r²SCAN+rVV10 with independent particles and HSE06's gap, at long wavelengths run on Zn2P2Se6 in R-3, gap: HSE06, wavelength: 589, thickness: 500 finished: n(0) (IPA) = 2.80, long-wavelength birefringence in the independent-particle approximation = 0.477
r²SCAN+rVV10 run on CsZnAs in P6₃/mmc finished: calculated density = 5.04 g/cm³, energy above the convex hull of competing phases = -76 meV/atom, cohesive energy Ec = 2.41 eV per atom
r2SCAN run on TaV₃B₆C₂ in P6/mmm finished: ΔEf = -0.44 eV per atom
PBE run on SmRhSe₃ in Pnma (remark: 4f moments left out) finished: magnetic moment = 0.00 Bohr magnetons per atom
r2SCAN run on TaW₂Ga in Fm3̄m finished: calculated E_gap = 0.00 eV
G0W0 from r²SCAN run on Si5As3H in C2/m, gap: G0W0, wavelength: 589, thickness: 500 finished: calculated target G0W0 bandgap for the scissors-shifted spectrum = 1.81 eV
r²SCAN+U run on V₂O₅ (divanadium pentoxide) in R3 finished: volume per atom = 24.7 Å^3/atom; vs expt.: V2O5 (Pmmn): volume 12.65 Å³/atom (diffraction)
HSE06 with spin-orbit coupling run on PtBrCl in Pmn2₁ finished: difference between the direct and fundamental band gaps (HSE06+SOC) = 0.39 eV, SOC-induced band gap narrowing (HSE06) = 0.01 eV
r²SCAN+rVV10 run on Ba₂Ni₃C₆ in P3̄m1 finished: calculated density = 5.30 g/cm³, cohesive energy Ec = 6.03 eV per atom, Fermi-level density of states = 0.35 per eV per atom
r²SCAN+U run on LiMnWCl₆ in P312 finished: volume per atom = 21.5 Å^3/atom
r²SCAN+U+rVV10 run on NaMnRuBr₆ in P312 finished: maximum atomic magnetic moment μ_max = 4.55 μ_B, magnetization = 0.00 T, min(E_non-FM) − EFM = -1.6 meV per magnetic atom
r²SCAN+rVV10 run on TaI₄ (tantalum(IV) iodide) in Cmc2₁ finished: calculated density = 6.29 g/cm³, energy above the convex hull of competing phases = 13 meV/atom, cohesive energy Ec = 3.35 eV per atom
DD-r²SCANH with spin-orbit coupling run on BaMg(BO₃)F in P6̄c2 finished: calculated E_gap = 8.03 eV
r2SCAN run on ThFe2P2 in P4/nmm finished: volume per atom = 15.3 Å^3/atom
r2SCAN run on CeCoCu in Cmcm finished: calculated density = 8.86 g/cm³, cohesive energy Ec = 4.22 eV per atom, Fermi-level density of states = 0.994 per eV per atom
PBE run on VCr₂C₂ in Cmcm finished: magnetic moment = 0.00 Bohr magnetons per atom
r2SCAN run on Ti₅WSi₄ in P4/mnc, non-spin-polarized finished: bulk elastic modulus = 171 GPa
r2SCAN run on SrFeNiAs₂ in I4̄m2 finished: magnetic moment = 0.00 Bohr magnetons per atom
r²SCAN+rVV10 run on CsPdCl3 in Ibam finished: elastic shear modulus = 7 GPa, Young's modulus = 18 GPa
HSE06 run on InSn2Ge2Te in P-3m1 finished: calculated smallest direct band-gap energy Eg,dir = 0.39 eV
r2SCAN run on Ba₄PbBiO₈ in C2/m finished: volume per atom = 18.1 Å^3/atom
r²SCAN+rVV10 run on K₂Tl₈Se₅ in P1 finished: calculated density = 7.46 g/cm³, energy above the convex hull of competing phases = 7 meV/atom, cohesive energy Ec = 2.88 eV per atom
r2SCAN run on Si₇O₂N₇H₃ in P1 finished: ΔEf = -1.30 eV per atom
r2SCAN run on Cr2VO4(AsO4) in Amm2 finished: calculated density = 4.40 g/cm³, energy above the convex hull of competing phases = 2 meV/atom, cohesive energy Ec = 5.24 eV per atom
PBE run on NaAlGe₂O₆ clinopyroxene finished: ΔEf = -2.02 eV per atom
r2SCAN run on Na₂CdO₂ in Cc finished: ΔEf = -1.33 eV per atom
HSE06 run on X1-holmium oxyorthosilicate (remark: 4f levels left out) finished: calculated smallest direct band-gap energy Eg,dir = 6.70 eV
HSE06 run on Tl₃Fe₂Cl₉ in P3̄m1 finished: Heyd–Scuseria–Ernzerhof (HSE06) energy gap Eg = 2.74 eV
r2SCAN run on TlYF₆ in P2₁/m finished: magnetic moment = 0.00 Bohr magnetons per atom
r2SCAN run on Co2SeS3 in Pm finished: ΔEf = -0.41 eV per atom
PBEsol run on Li₂PtH₄ in P4/mmm finished: ΔEf = -0.47 eV per atom
G0W0 with spin-orbit coupling run on RbLu2ScO5 in P-6m2 finished: calculated E_gap = 5.46 eV